Computed values

Experiment gives Mg2SiO4 (Fd-3m) a highest zone-centre phonon of 834 cm⁻¹ (Raman). Within DFT (r2SCAN), Mg2SiO4 (space group Cmc21) (remark: without LO-TO splitting) is found to have a maximum zone-center phonon frequency (no LO-TO splitting) of 899 cm^-1.

Within WC, LaYAuZn (space group P4mm) is found to have a ΔH_f of -0.6 eV/atom.

Within DFT-LDA, Be2Cd4SeTe5 (space group P3m1) is found to have a hole eff. mass (directional harmonic avg.) of 0.194 mₑ.

When Si0.5Ge0.5 (diamond-type random alloy, Fd-3m) is measured, the highest zone-centre phonon is 490 cm⁻¹ (film, 300 K, Raman scattering). Within GFN1-xTB (tight binding), SiGe (space group Amm2) (remark: without LO-TO splitting) is found to have a maximum zone-center phonon frequency (no LO-TO splitting) of 430 cm^-1.

the Co-Ni-Al compound Co2NiAl3 (space group C2/m) (-1.5% biaxial strain in the (001) plane) was studied in hybrid DFT (HSE06), where its volume per atom equals 12 A^3/atom.

Within DFT (r2SCAN), CdIn2SeTe3 (space group P1) is found to have a ΔH_f of -0.6 eV/atom.

Within r2SCAN+D3(BJ), ZrPtS3Te (space group P3m1) (+1% biaxial strain in the (0001) plane) (remark: without LO-TO splitting) is found to have a maximum zone-center phonon frequency (no LO-TO splitting) of 320 cm^-1.

Within HISS, the Cr-Al-Ga compound CrAl2Ga2 (space group Fmmm) is found to have a G_Hill of 79.57 GPa, an E_VRH of 191.8 GPa, a maximum zone-centre phonon frequency ω_max of the modelled cell of 444.4 cm^-1, a Poisson's ratio (Voigt–Reuss–Hill average) of 0.205, a longitudinal acoustic velocity (polycrystalline average) of 6.756 km/s and a speed of sound (shear waves, polycrystal) of 4.116 km/s.

Ga2SeS (space group R3m) was studied in DD-RSH-CAM+SOC, where its calculated smallest direct gap equals 2.409 eV.

SnCSi (space group Imm2) (+1.2% biaxial strain in the (001) plane) was studied in hybrid DFT (HSE06), where its volume per atom equals 17 A^3/atom.

Hg2SiSe4 (space group I-4) was studied in DFT (PBEsol), where its volume per atom equals 25 A^3/atom.

the Ca-Zr-Ag compound CaZr2Ag2 (space group I4/mmm) was studied in DFT (PBEsol), where its ΔH_f equals 0.1 eV/atom.

Within DFT (PBEsol), Ba2HfFeO6 (space group Fm-3m) (remark: doubtful) is found to have a bulk modulus of 178 GPa.

Ca3Al3Si2TaO14 (space group P321) was studied in SevenNet-0 (machine-learned potential), where its bulk modulus equals 100 GPa.

Ti2PdFeZn2In2 (space group P-4m2) was studied in DFT-LDA, where its mean density of states in a window of roughly ±0.2 eV centred on E_F equals 0.422 states/eV per atom, its spin polarization near the Fermi level equals -34.87 % and its maximum spin magnetic moment on a single atom equals 1.417 μ_B.

ZrTe (space group P4/nmm) (+2.4% biaxial strain in the (001) plane) was studied in DFT-LDA, where its energy difference ΔE with respect to the unstrained lattice equals 15.27 meV/atom and its mean in-plane normal stress in the tension-positive convention equals 4.266 GPa.